DFT results

We ran r2SCAN+rVV10 on ReSSe in #187 (cell parameters taken from WSSe) and found that its calculated band gap E_g is 0.00 eV. Experimentally, unstrained ReSSe (alloy, P-1) has an optical gap of 1.39 eV (exciton peak in optical absorption). When rhombohedral Bi in R-3m is calculated with HSE06, the calculated band gap E_g is 0.00 eV. As measured, it has a smallest direct gap of 0.01 eV (semimetal, gap at L point, approximate). We ran r2SCAN on SnGe2SiO8 in #12 and found that its calculated band gap E_g is 2.76 eV. When TiMnO4 in Cmmm is calculated with r2SCAN, the calculated band gap E_g is 0.53 eV. When zinc-blende InP in F-43m is calculated with r2SCAN, the calculated band gap E_g is 1.04 eV. In the lab, InP (F-43m) shows a band gap of 1.34 eV (298 K). We ran HSE06 on a two-dimensional (2D) nanosheet of platinum zirconium titanium sulfide PtZrTiS6 and found that its calculated band gap E_g is 1.69 eV. When fluorite cadmium(II) fluoride in #225 ([110] axis strained by -4.5%, remaining dimensions unchanged) is calculated with GW (G0W0 from PBE), the calculated band gap E_g is 5.62 eV. Experimentally, unstrained CdF2 (cubic fluorite, Fm-3m) has a band gap of 8.0 eV. We ran PBE on PdCo5GeSi5 in #25 and found that its calculated band gap E_g is 0.00 eV. When Cu3Zn2O5 in R-3m is calculated with PBE, the calculated band gap E_g is 0.00 eV. When the magnesium cadmium zinc sulfide MgCd3Zn2S6 in #156 is calculated with HSE06@PBE, the calculated band gap E_g is 2.44 eV. When ordered Sn0.5Si0.5C in #156 (P3m1 ordering, 38% unlike pairs) is calculated with HSE06, the calculated band gap E_g is 1.96 eV. We ran PBEsol0 on the magnesium indium vanadium oxide Mg2InVO6 in #9 and found that its calculated band gap E_g is 4.28 eV. When a two-dimensional (2D) nanosheet of tin diiodide is calculated with PBE+D2, the calculated band gap E_g is 2.02 eV. When the silver indium gallium sulfide Ag2InGaS4 in #82 (strained +3.6% in shear between [001] and [100]) is calculated with HSE06@PBE, the calculated band gap E_g is 1.65 eV. We ran PBEsol on elemental tin in #74 ((001) plane strained biaxially by -1.5%) and found that its calculated band gap E_g is 0.00 eV. In the lab, unstrained Sn (Fd-3m) shows a band gap of 0 eV (at an unstated temperature). We ran r2SCAN+rVV10 on the vanadium molybdenum sulfide VMoS4 in #187 and found that its calculated band gap E_g is 0.00 eV.